DFT results

SevenNet-l3i5+D3(BJ) (machine-learned potential) run on fergusonite LuNbO4 in C2/c finished: cell volume per atom = 11.9 Å³ per atom
GGA-PBEsol run on Cu6SnWSeS7 in R3m finished: formation energy from the elements = -0.41 eV/atom
MACE-MPA-0 (machine-learned potential) run on Y3SbTe2 in Immm finished: lowest optical phonon frequency at Γ (imaginary shown as negative) = 42.24 cm-1
TASK run on NaLi3Se2 in P-4m2 finished: effective mass of electrons = 0.41 m_0
GFN1-xTB (tight binding) run on Pt7Cu in Fm-3m finished: cell volume per atom = 16.8 Å³ per atom; vs experimental value: volume 14.77 Å³/atom (diffraction)
r²SCAN+rVV10 run on Ga3B2Sb5 in R3m finished: cell volume per atom = 24.1 Å³ per atom
PBEsol+DMFT run on SrCaIr2Fe2Sn4 in C222 (remark: not the ground state) finished: largest lasting magnetic moment of any d shell in the paramagnetic regime = 2.024 μB, maximum equal-time d-shell moment = 2.437 μB
HSE run on Cu2Al2STe3 in C2 finished: theoretical energy band gap = 2.06 eV